DFT results

1. BaRuAs [P4/nmm, No. 129], ε_biax = -2% in the (001) plane: r²SCAN cell volume per atom 28.5 Å^3/atom
2. AcSCl [F-43m, No. 216], ε_biax = -0.5% in the (111) plane: PBEsol cell volume per atom 27.9 Å^3/atom
3. CrCo₂Ga [I4/mmm, No. 139]: PBEsol cell volume per atom 11.2 Å^3/atom; vs measured: CrCo2Ga (Fm-3m): volume 12.23 Å³/atom (diffraction)
4. CdZn₄Se₄Te [Imm2, No. 44], at a pressure of 1.5 GPa: HSE06 cell volume per atom 24.7 Å^3/atom
5. TiAs2O6Br2 [P-3]: HSE06+D3(BJ) cell volume per atom 16.3 Å^3/atom
6. Ba₂Ca₂Au₄As₃P [Cm, No. 8]: PET-OMAD-S (machine-learned potential) cell volume per atom 23.7 Å^3/atom
7. ZrPbO₄ [I-4m2, No. 119]: SevenNet-l3i5 (machine-learned potential) cell volume per atom 15.9 Å^3/atom
8. InAl3N4 [Amm2], -1.6% uniaxial strain along [100]: PBEsol cell volume per atom 11.6 Å^3/atom
9. SrPb₂Te₃ [Immm, No. 71]: PET-OMat-S (machine-learned potential) cell volume per atom 36.4 Å^3/atom
10. TaNb₄Mo [Cmmm, No. 65], ε_[100] = +2%, uniaxial: HSE06 cell volume per atom 17.5 Å^3/atom
11. Ba₂SnO₄ [P2₁/m, No. 11], at a pressure of 4 GPa: MACE-MPA-0 (machine-learned potential) cell volume per atom 19.1 Å^3/atom; vs measured: Ba2SnO4 (I4/mmm) at ambient pressure: volume 16.17 Å³/atom (diffraction)
12. SrPdAs [P63/mmc]: PET-OMAD-S (machine-learned potential) cell volume per atom 23.1 Å^3/atom